GaNi2Pd [P4/mmm], under biaxial strain of +1.6% in the (110) plane | AM05 | calculated band gap 0.00 eV
TiMoSb [I4mm] | HSE06 | density of states within about 0.2 eV of the Fermi level 0.678 states/eV per atom | mean Fermi velocity 4.906 10⁵ m/s
AuNb [Pmma] | HSE06 | volume 17.2 Å³ per atom
Ag4Nb [I4/m] | HISS | calculated band gap 0.00 eV
AgNaRb2S4Ti [C222], keeping the Rb2NaAgTiSe4 lattice | r²SCAN | mean distance to the nearest neighbour 2.670 Å | mean distance from the S site to its 3 nearest neighbours 2.564 Å
P [R-3m] | PET-OMat-S+D3(BJ) (machine-learned potential) | lowest optical phonon at the zone centre (negative if imaginary) 64.88 cm⁻¹
GeTi3 [Pm-3m] | PET-OMAD-S (machine-learned potential) | energy of formation -0.46 eV per atom
SrZn2O3 [Immm], -4.5% biaxial strain in the (001) plane, other dimensions held | RS-DDH | calculated smallest direct gap 4.488 eV
Al3As4In [Cm] | PET-OMAD-S (machine-learned potential) | volume 24.1 Å³ per atom
AlBiHg2O6 [R3] | r²SCAN | volume 13.0 Å³ per atom
SSb2Te2 [C2/m] | rVV10 | highest zone-centre vibration of the computed cell 185.0 cm⁻¹
Br6IrK2Li [P-3m1] | PET-OMat-S (machine-learned potential) (remark: without LO-TO splitting) | top optical phonon 244 cm⁻¹
Ru5Si4W [P4/mmm] | PET-MAD-S 1.6 (machine-learned potential) | energy of formation -0.54 eV per atom
O2Sb2Se [I4/mmm] | HSE06 | volume 16.7 Å³ per atom
CrHf2N [P-3m1] | r²SCAN | net moment 0.00 μB per atom
Al2BiNaO6 [R3] | MACE-MPA-0 (machine-learned potential) | lowest optical phonon at the zone centre (negative if imaginary) 162.3 cm⁻¹
CGeSi8 [R3m] | PET-OMat-S (machine-learned potential) | shear modulus (Hill average) 56.68 GPa | Young's modulus (Hill average) 140.4 GPa | elastic constant C11 157.4 GPa | elastic constant C12 51.19 GPa | elastic constant C13 46.27 GPa | elastic constant C33 207.2 GPa
CaNiSi3 [I4mm] | optB86b-vdW | density of states within about 0.2 eV of the Fermi level 0.297 states/eV per atom
As2AuIn3Te2 [P-4m2], at 2 GPa | r²SCAN | lowest optical phonon at the zone centre (negative if imaginary) 11.53 cm⁻¹
CuPt6Sb [Fm-3m] | HSE06 (remark: without LO-TO splitting) | top optical phonon 198 cm⁻¹
AlB2-type TiB2 [P6/mmm] | r²SCAN | bulk modulus 260 GPa [experiment: bulk modulus 260 GPa (powder, high-pressure X-ray diffraction)]
Ba2Ge6PdPt [Amm2] | LDA | density of states within about 0.2 eV of the Fermi level 0.335 states/eV per atom
BaO4Sr [Cmmm], under biaxial strain of +1% in the (100) plane | PBEsol (remark: doubtful: two programs disagree under PBEsol) | static permittivity 23.8
CdS2Zn [R3m], -2.4% [0001] uniaxial strain | MACE-MPA-0 (machine-learned potential) | volume 22.9 Å³ per atom